Calculated properties

hafnium tin selenide (HfSn2Se6) (C2/m, No. 12), lattice parameters set to TiSn2Se6 values by HSE06 => calculated VBM–CBM gap 0.71 eV
tetragonal CHN, 6 GPa by DD-RSH-CAM => calculated VBM–CBM gap 9.49 eV
ordered In0.5Al0.5N (Pmc21, No. 26), biaxially strained by -2.4% in the (010) plane, cell otherwise fixed by HSE03 => calculated VBM–CBM gap 2.51 eV [measured: In0.5Al0.5N (alloy, wurtzite, P63mc): optical gap 2.56 eV (film, sputtered on sapphire, degenerate n-type 10^20-10^21 cm-3, Burstein-Moss shifted)]
lithium titanium rhodium silicide (LiTiRhSi) (F-43m, No. 216) by mTASK => calculated VBM–CBM gap 1.54 eV
Li2YAlSe2S2 (C2) by HSE06 => calculated VBM–CBM gap 3.76 eV
barium strontium nickel oxide (BaSr2NiO4) (C2/c, No. 15), 7.5 GPa by optB88-vdW => calculated VBM–CBM gap 0.49 eV
Ge1 Te1 (Cmc21, No. 36) by HSEsol => calculated VBM–CBM gap 0.00 eV [measured: Ge1 Te1 (R3m): optical gap 0.8 eV (crystalline, approximate absorption edge, probably Burstein-shifted above the true gap)]
Pd3Al intermetallic (Immm, No. 71) by vdW-DF-cx => calculated VBM–CBM gap 0.00 eV
LiGaS2 (P-4m2), on the lattice of LiInS2 by r2SCAN => calculated VBM–CBM gap 1.97 eV [measured: unstrained LiGaS2 (Pna21): band gap 4.15 eV]
Mn2Sn intermetallic (P4/nmm, No. 129) by PBEsol+SOC (remark: doubtful) => calculated VBM–CBM gap 0.00 eV
InGaN2 (P3m1), at 3 GPa by HSE06 => calculated VBM–CBM gap 1.55 eV [measured: In0.5Ga0.5N (alloy, wurtzite, P63mc): band gap 1.75 eV (film, 295 K, optical absorption)]
As1 Ba2 O6 Y1 (Fm-3m, No. 225) by evGW0@r²SCAN => calculated VBM–CBM gap 6.15 eV
Br1 Cl4 I1 Rb2 S1 (I4mm, No. 107) by HSE06 => calculated VBM–CBM gap 2.21 eV
zinc actinium oxide (ZnAc2O4) (I4/mmm, No. 139) by N12 => calculated VBM–CBM gap 1.30 eV
Y2ZnGa (Amm2) by HSE12 => calculated VBM–CBM gap 0.00 eV
vanadium molybdenum oxide (V2MoO8) (Cmm2, No. 35) by GW (G0W0 from HSE06) => calculated VBM–CBM gap 2.64 eV